Calculated properties

Within DFT (PBEsol), the T′-phase lanthanum copper oxide(100) surface (4.0 Å film) is found to have a surface energy of 1.04 J/m^2.
Within RPBE, the (001) surface plane of reidite (zirconium(IV) silicate) (space group I41/a) (10.6 Å film) (remark: doubtful: it includes the strain energy of another functional's geometry) is found to have a surface energy of 0.76 J/m^2.
An atomically thin sheet of 1T-hafnium(IV) selenide (2 layers) was studied in rVV10, where its ionisation energy equals 5.68 eV.
Within DFT (PBE), a neutral missing oxygen atom (site 1 of 4) in ScLuSi2O7 (space group C2) (33-atom cell, from the pure elements) (remark: doubtful: it includes the strain energy of another functional's geometry) is found to have a defect formation energy of 5.78 eV.
Nitrogen replacing sulfur in MoTaSSe3 (space group P3m1) (1 in 4) was studied in DFT (PBE), where its D(E) averaged from about 0.4 eV below to about 0.4 eV above E_F equals 0.417 states/eV per atom.
Within DFT (PBEsol), magnesium metagermanate (space group C2/m) (remark: doubtful) is found to have a directionally averaged hole effective mass (harmonic mean) of 7.468 m_0.
The (100) surface of FeB-type TiSi (space group Pnma) (9.7 Å film) was studied in DFT (PBE), where its workfunction equals 2.95 eV.
Sn2SbBr (space group R-3m) was studied in DFT (PBE), where its cell parameter a equals 4.501 angstrom, its lattice constant c equals 22.11 angstrom, its calculated density equals 5.640 g cm⁻³, its average nearest-neighbor distance equals 3.134 angstrom and its Br–neighbour distance averaged over the 6 closest atoms equals 3.300 angstrom.
An atomically thin sheet of rhombohedral boron nitride (4 layers) was studied in rev-vdW-DF2, where its computed smallest direct gap equals 4.233 eV. Measurements on BN (hexagonal (layered), P63/mmc) find a smallest direct gap of 6.42 eV (film, 300 K, photocurrent excitation spectroscopy).
Within optB88-vdW, cubic barium zirconium oxide is found to have a polycrystalline longitudinal elastic wave velocity v_l of 6.861 km/s, a polycrystalline shear wave velocity of 3.998 km/s and a θ_D from the mean sound velocity of 534.6 K. Measurements on it find a Debye temperature of 544 K (from elastic constants, ultrasonic pulse echo).
Phosphorus replacing nitrogen (site 4 of 4) in MoTiN2 (space group P3m1) (25% P) was studied in DFT (PBE), where its D(E) averaged from about 0.4 eV below to about 0.4 eV above E_F equals 0.556 states/eV per atom, its net μ_spin per cell equals 0.000 μ_B and its highest spin magnetic moment among all atomic sites equals 0.000 μ_B.
Within DFT (PBE), selenium replacing sulfur (next to 2 Hf and 1 Te) in a sheet of ordered HfTe1.5S1.5 (1 in 12) is found to have a cell parameter a of 3.764 angstrom, a b-axis lattice constant of 5.487 angstrom, a vertical distance between the top and bottom atoms of 6.859 angstrom, a doped-site bond distance d_avg, averaged over the 3 nearest neighbours of 2.709 angstrom and an areal strain based on area per atom of 0.641 %.
Within HSE06@PBE, a sheet of 2H-WS2 (space group P63/mmc) (1 layer) is found to have a computed smallest direct gap of 2.351 eV. In experiments on bulk WS2 (P63/mmc), the smallest direct gap is 2.0 eV (300 K, A exciton transition energy, exciton binding not added).
An atomically thin sheet of GeSSe (space group P3m1) (2 layers) was studied in PBE+D3(BJ) (remark: doubtful), where its workfunction equals 5.48 eV.
zinc-blende InP (space group F-43m) was studied in HSE06 hybrid DFT, where its computed band gap equals 1.30 eV. Experiment gives InP (F-43m) a band gap of 1.34 eV (zincblende, 300 K).
A neutral missing gallium atom in zinc-blende gallium monoarsenide (space group F-43m) (32-atom cell, Ga-rich) was studied in DFT-LDA (remark: doubtful: it includes the strain energy of another functional's geometry), where its defect formation energy equals 3.69 eV.
Within HSE06@PBE, the GeSi5(100) surface (space group I-4m2) (3.9 Å film, hydrogen-capped) is found to have a computed smallest direct gap of 2.874 eV.
the AgAu(11-20) surface (space group P-6m2) (7.2 Å film) was studied in SevenNet-0 (machine-learned potential), where its surface energy equals 0.86 J/m^2.
Within r2SCAN meta-GGA, rock-salt silver monochloride is found to have a computed largest energy gap near the Fermi level of 1.481 eV and a computed energy separation between the highest filled and lowest empty states of 1.481 eV. When it is measured, the band gap is 3.2 eV (indirect).
Cs4Sb3AsP2 (space group Cm) was studied in DFT (PBE), where its ⟨d_NN⟩ for P equals 2.287 angstrom and its ⟨d_NN⟩ for As equals 2.284 angstrom.
Within PET-OMat-S (machine-learned potential), ordered Al0.25In0.75N (space group P63mc) is found to have a volume per atom of 14.5 Å³ per atom.
WTiNaO4 (space group P3m1) was studied in PBE+D3(BJ), where its formation energy from the elements equals -2.10 eV/atom.
An atomically thin sheet of Ge2RhVTe6 (space group R3) (1 layer) was studied in DFT-LDA, where its D(E) averaged from about 0.2 eV below to about 0.2 eV above E_F equals 0.583 states/eV per atom, its spin polarization near E_F equals 91.88 % and its highest spin magnetic moment among all atomic sites equals 1.822 μ_B.
Si3C5 (space group P-43m) was studied in PET-OMat-S (machine-learned potential), where its Voigt–Reuss–Hill shear modulus equals 204.8 GPa, its isotropic Young's modulus in the Voigt–Reuss–Hill (VRH) scheme equals 472.8 GPa, its enthalpy of mixing ΔH_mix with respect to pure Fd-3m silicon and Fd-3m carbon equals 151.0 meV/atom, its Voigt-Reuss-Hill Poisson ratio ν_VRH equals 0.154, its empirically predicted hardness H_V equals 30.93 GPa and its polycrystalline longitudinal elastic wave velocity v_l equals 12.45 km/s.
The (100) surface of SrZnNF (space group P4/nmm) (3.7 Å film) was studied in DFT (PBE), where its E_vac − E_CBM equals 2.11 eV.
Within PBE+D4, the ordered In0.5Ga0.5Bi(001) surface (space group P-4m2) (19.0 Å film) (remark: doubtful: the k-mesh, or the interpolation on it, may be too coarse) is found to have a D(E) averaged from about 0.2 eV below to about 0.2 eV above E_F of 0.288 states/eV per atom.
the Hf3CN2(10-10) surface (space group P-3m1) (5.6 Å film) was studied in PET-OMat-S (machine-learned potential), where its surface energy equals 2.53 J/m^2.
TaVC2 (space group P4/mmm) was studied in SevenNet-0 (machine-learned potential), where its C44 equals 73.76 GPa and its Voigt-Reuss-Hill Poisson ratio ν_VRH equals 0.354.
The (010) surface of PdCdO3 (space group Cc) (21.3 Å film) was studied in DFT (PBE), where its workfunction equals 6.14 eV.
The (010) surface of CrWB2 (space group Amm2) (6.1 Å film) was studied in SevenNet-l3i5 (machine-learned potential), where its surface energy equals 3.33 J/m^2.
the ordered In0.5Ga0.5Sb(11-20) surface (space group P3m1) (4.5 Å film) was studied in HSE06 hybrid DFT, where its E_vac − E_CBM equals 3.52 eV.
Within PET-OMAD-S (machine-learned potential), a neutral missing hafnium atom in TiZrHfN3 (space group P3m1) (24-atom cell, from the pure elements) is found to have a defect formation energy of 3.32 eV.